Formula & Symmetry & System & Functional & Remark & Calculated band gap [eV] & observed \\
\hline
RhNaTe2 & P-3m1 & - & DFT (PBEsol) & doubtful: the gap is so narrow that the bands may be crossed or inverted & 0.11 & - \\
In4P2AsSb & R3m & - & HSE06 hybrid DFT & - & 0.00 & - \\
SrAg2SiSSe3 & P1 & - & HSE06 hybrid DFT & - & 1.18 & - \\
Ga2La4N & I4/mmm & - & vdW-DF2 & doubtful: it relaxed to a cell whose proportions differ from the given one's by over 8% & 0.00 & - \\
NaBO2 & Cmc21 & -1.5% uniaxial strain along [010] & HSE06 hybrid DFT & - & 5.85 & - \\
InGaSb2 & P-4m2 & +3.6% shear strain between [110] and [001] & PBE0 & - & 0.76 & unstrained Ga0.5In0.5Sb (alloy, F-43m): band gap 0.34 eV \\
Ag4OSe & P4mm & - & SCAN+rVV10 & - & 0.50 & - \\
ordered Ba0.5Ca0.5PdAl2 & Amm2 & - & HSE06 hybrid DFT & - & 0.00 & - \\
Ag3Zr2 & P4/nmm & +2% isotropic strain within the (100) plane & r2SCAN meta-GGA & - & 0.00 & - \\
A15 V3Ge & - & +2.4% uniaxial strain parallel to [110] & HSE06 hybrid DFT & - & 0.00 & unstrained V3Ge (Pm-3n): band gap 0 eV (a metal, no gap) \\
Ru2Sc3Al & P4/mmm & with the lattice vectors of MgSc3Ru2 & HSE06 hybrid DFT & - & 0.00 & - \\
YHSe2 & Pmn2_1 & - & r2SCAN+rVV10 & - & 1.95 & - \\
ordered Mg0.5Zn0.5S0.75Te0.25 & R3m & +1.5% biaxial strain in (0001), no Poisson relaxation & HSE06 hybrid DFT & - & 1.26 & - \\
scandium aluminate (ScAlO3) & R3c & - & TASK & - & 5.91 & - \\
ordered In0.5Al0.5P0.75As0.25 & Amm2 & with the lattice vectors of In2Al2P3Sb & HISS & - & 2.16 & - \\
AlZnSbSe & R3m & - & DFT (PBEsol) & doubtful: the gap is so narrow that the bands may be crossed or inverted & 0.07 & - \\
Sb4SeS & P-1 & - & optB88-vdW & - & 0.00 & - \\
PdHfSi & P-6m2 & - & HSE06 hybrid DFT & - & 0.00 & - \\
YCdCsF6 & P312 & with the lattice vectors of RbCdYF6 & DFT (PBEsol) & - & 5.17 & - \\
GaTi3N & Pm-3m & - & HSE06 hybrid DFT & - & 0.00 & - \\
Cs3TeO4F & P-43m & - & PBEsol+D4 & - & 3.13 & - \\
ordered Ga0.25Al0.75N & P3m1 & at 15 gigapascals & HSEsol & - & 5.20 & Ga0.25Al0.75N (alloy, wurtzite, P63mc): band gap 5.25 eV (film, 300 K, deep-UV photoluminescence) \\
In2Ga2AlN5 & R3m & - & HSE06 hybrid DFT & - & 1.61 & - \\
Cs6OPo2 & P-3m1 & - & DD-PBE0 & - & 2.76 & - \\